DFT results

Compound & Symmetry & Case & Method & Remark & Result & measured \\
\hline
Ba6RhSb2 & P31m, #157 & V(Sb)⁰, 27-atom cell, from the pure elements & HSE06 & doubtful: it includes the strain energy of another functional's geometry & defect formation energy 3.6 eV & - \\
Hf5Zr3N2 & C2/c, #15 & O(i)⁰, 40-atom cell, from the pure elements & r2SCAN & - & defect formation energy -5.5 eV & - \\
Ca3ZnCd3 & Imm2, #44 & - & PBEsol & - & ΔE_f -0.3 eV/atom & - \\
InSbTe2 & - & S(Te) (5-fold site) in a sheet, 1 in 16 & HSE06 & - & E_vac − E_F 4.0 eV & - \\
HfSn3S4Se4 & P3m1, #156 & - & r²SCAN+D3(BJ) & - & cell parameter a 3.727 Å; unit cell dimension c 24.45 Å & - \\
HfRuSi & Pnma, #62 & - & PBEsol & - & lowest zone-center optical phonon frequency (negative if imaginary) 89.70 1/cm & - \\
CaHgO2 & R-3m & (11-20) surface, 3.6 Å film & PBEsol & - & IP 5.6 eV & - \\
Mo2WAl3O12 & C2/m & - & rMS-RPBEl & doubtful: the cells may differ in a second way, such as a distortion that only some of them made, so their differences needn't come from the stated change & density of states within about 0.4 eV of the Fermi energy 0.155 states/eV per atom & - \\
Be3CdZn3S7 & R3m, #160 & Zn(Be)⁰ (site 1 of 3), 42-atom cell, from the pure elements & HSE06 & doubtful: it includes the strain energy of another functional's geometry & defect formation energy 0.1 eV & - \\
cubic Laves phase TiCo2 & - & Sc(Co), 1 in 16 & PBEsol & - & density of states within about 0.4 eV of the Fermi energy 1.401 states/eV per atom & - \\
(10-11) NiSn surface & P6/mmm, #191 & 5.2 Å film & SevenNet-0 (machine-learned potential) & - & specific surface energy 0.9 J/m2 & - \\
UN (uranium nitride) & Fm-3m, #225 & - & HSE06 & - & calculated E_g 0.0 eV & band gap 0 eV (a metal, no gap) \\
GaAl2As3 & P63mc, #186 & Ge(As) (next to 4 Al), 1 in 24 & PBEsol & doubtful: the moment doesn't fit the electron count, so bands are partly filled on this k-mesh & net magnetic moment of the simulation cell (spin only) 0.556 μ_B; maximum atom-resolved spin moment 0.096 μ_B & - \\
Cu3AsTe4 & I-42m & neutral As-on-Te antisite, 32-atom cell, from the pure elements & HSE06 & doubtful: it includes the strain energy of another functional's geometry & defect formation energy 0.7 eV & - \\
Au2HgSiSTeSe2 & Cm, #8 & - & r2SCAN & doubtful: it relaxed to a cell whose proportions differ from the given one's by over 8% & average electron effective mass 0.47 m₀ & - \\
ThNI (thorium nitride iodide) & - & Br(I) in a sheet, 12.5% Br & TASK & - & E_vac − E_CBM 2.4 eV & - \\
(11-20) ScAuGa surface & P63/mmc, #194 & 8.8 Å film & r2SCAN & - & specific surface energy 1.6 J/m2 & - \\
SrAc2S2H4 & I4/mmm & (100) surface, 4.2 Å film & HSEsol & - & calculated E_g (direct) 3.089 eV & - \\
IrCu2Al9 & P4/mmm & neutral Al vacancy (site 1 of 4), 48-atom cell, from the pure elements & PBEsol & - & defect formation energy 0.5 eV & - \\
GaSnBi & - & thin (110)-oriented layer, about 12 Å thick, with Al for the outermost Ga & r2SCAN & doubtful & density of states within about 0.2 eV of the Fermi energy 0.456 states/eV per atom & - \\
Hf4AuC2S & P-6m2, #187 & N(C), 1 in 8 & HSE06 & doubtful: it includes the strain energy of another functional's geometry & substitution energy -1.2 eV & - \\
ScZrZn2 & Cmcm & (010) surface, 9.3 Å film & BEEF-vdW & - & E_vac − E_F 4.1 eV & - \\
(100) Sr2CuO2ClI surface & I4mm, #107 & 9.9 Å film & HSE06 & doubtful: it includes the strain energy of another functional's geometry & specific surface energy 0.8 J/m2 & - \\
TaSnPt2Se8 & Pm, #6 & atomically thin sheet, 1 layer & r2SCAN & doubtful: it includes the strain energy of another functional's geometry & ΔE_f -0.5 eV/atom & - \\
Ti2ZnSn & I4/mmm & (100) surface, 8.0 Å film & r²SCAN+D3(BJ) & - & specific surface energy 1.9 J/m2 & - \\
AlGe27C4 & Cm, #8 & - & PBEsol & - & density of states within about 0.4 eV of the Fermi energy 0.144 states/eV per atom & - \\
ZrNi2Si2 & I4/mmm, #139 & Pd(Zr), 1 in 5 & r2SCAN & - & density of states within about 0.4 eV of the Fermi energy 0.550 states/eV per atom & - \\
LaNiGe & P4/nmm & (100) surface, 4.2 Å film & mBEEF & - & density of states within about 0.2 eV of the Fermi energy 0.980 states/eV per atom & - \\
Hf2Ti3CN4 & I4mm, #107 & - & PET-OMat-S (machine-learned potential) & - & polycrystalline shear modulus in the Voigt-Reuss-Hill approximation 155.7 GPa; VRH Young's modulus 385.6 GPa; elastic stiffness coefficient c11 469.1 GPa; elastic stiffness coefficient c12 184.5 GPa; elastic stiffness coefficient c13 114.8 GPa; elastic stiffness coefficient c33 449.7 GPa & - \\
LaNi2Al3 & P6/mmm, #191 & Y(La), 1 in 9 & HSE06 & - & substitution energy -0.3 eV & - \\
Sr2SbBr & I41/amd, #141 & - & PBEsol & - & lowest zone-center optical phonon frequency (negative if imaginary) 49.98 1/cm & - \\
NiSnSb2 & P3m1 & (11-20) surface, 6.1 Å film & PBEsol & - & specific surface energy 0.3 J/m2 & - \\